According to HISS, MnAl (manganese aluminum) (Pm-3m, No. 221) (remark: without LO-TO splitting) has a highest Γ-point phonon frequency of 286 cm⁻¹.
According to rSCAN, MgVO3 (Cmcm, No. 63) (-1% [001] uniaxial strain) has a net magnetic moment μ of 0.20 Bohr magnetons per atom.
At the vdW-DF-cx level, ordered Hf0.5Zr0.5Zn (Fm-3m, No. 225) shows a cell volume per atom of 17.6 Å3/atom.
According to r²SCAN, SnGe2N4 (Imma, No. 74) ((010) biaxial strain, ε = +1%) has a strain energy of 3.490 meV/atom and a mean in-plane stress (negative in compression) of 5.011 GPa.
At the GGA-PBEsol level, CsKLa2O4 (P-6m2) shows a bulk modulus B of 71 GPa.
At the PBEsol+D3(BJ) level, B3 beryllium selenide (remark: without LO-TO splitting) shows a highest Γ-point phonon frequency of 531 cm⁻¹. When BeSe (F-43m) is measured, the highest zone-centre phonon is 501 cm⁻¹ (film, Raman scattering).
According to PET-OMat-S (machine-learned potential), WRuRhPt (Pmmm, No. 47) has a bulk modulus B of 286 GPa.
At the PET-MAD-S 1.6 (machine-learned potential) level, K2CO3 (pearl ash) (P63/mcm, No. 193) shows a cell volume per atom of 14.9 Å3/atom. When K2CO3 (P21/c) is measured, the volume is 15.71 Å³/atom (diffraction).